First-principles data

compound, space group, case, method, remark, result, experiment
In₂Sn₃S₇, #11, "v_S⁰ (site 6 of 7), calculated in a cell of 48 atoms", optPBE-vdW, -, calculated widest gap near the Fermi level 0.277 eV; calculated gap between filled and empty levels 0.000 eV, -
Mg2Co3Ga, P63/mmc, -, DFT (PBEsol), -, bulk modulus 127 GPa, -
Pt₂Ag, #10, -, r²SCAN+SOC, -, density of states within about 0.4 eV of the Fermi level 0.880 states/eV per atom, -
LaYSeS, R3m, "neutral S vacancy, 28-atom cell", DFT (PBEsol), -, density of states within about 0.4 eV of the Fermi level 0.525 states/eV per atom, -
Mg₂PdGa₃, #194, "Al_Ga, on 1 of 18 sublattice sites", HSE03, -, density of states within about 0.4 eV of the Fermi level 0.241 states/eV per atom, -
Ti3AuH3, Pm-3n, "Bi substituting for Ti, 1 in 12", DFT (PBEsol), -, substitution energy 2.74 eV, -
Ti3TaN, Pm-3m, -, HSEsol, -, density of states within about 0.4 eV of the Fermi level 0.409 states/eV per atom, -
HfSTe, #11, -, r²SCAN+D3(BJ), -, mean spacing of the layers 6.653 Å, -
ScNiAlO₄, #74, "v_O⁰ (2-fold site), calculated in a cell of 28 atoms", DFT (r2SCAN), not the ground state; doubtful: a label or description may not fit the structure that was computed, mean outward shift of the defect site's first shell of neighbours 0.005 Å, -
Cu₄In₃Sn₃Sb₂, #8, -, DFT (r2SCAN), -, volume 21.9 Å³/atom, -
Y₆In₂CO, #225, "N_O, on 1 of 4 sublattice sites", DFT (LDA), -, density of states within about 0.4 eV of the Fermi level 0.383 states/eV per atom, -
SrNiH₆, #166, "(112̄0) facet, 7.0 Å thin film", BEEF-vdW, -, ionization potential 5.77 eV, -
Sn2Nb2O7, C2/m, "Ga substituting for Sn, 12.5% Ga", hybrid DFT (HSE06), -, calculated widest gap near the Fermi level 1.670 eV; calculated gap between filled and empty levels 1.670 eV; net spin moment of the cell 1 μB, "undoped Sn2Nb2O7 (pyrochlore, cubic, Fd-3m): band gap = 2.22 eV (powder, UV-vis diffuse reflectance)"
K2Li4AsSb, Pmm2, "Si substituting for Sb, 1 in 4", DFT (PBEsol), "doubtful: the moment doesn't fit the electron count, so bands are partly filled on this k-mesh", net spin moment of the cell 0.778 μB; largest spin moment on one atom 0.218 μB, -
Ag3CuAl2, P4mm, "(110) surface, 4.3 Å film", DFT (r2SCAN), -, mean distance to the nearest neighbour 2.574 Å; distance between the film's outermost nuclei 2.724 Å; shortest distance between two atoms 2.442 Å, -
MnFeAl₂, -, "(110) surface slab, around 8 angstroms thick, outermost iron swapped out for ruthenium", BEEF-vdW, -, work function 4.74 eV, -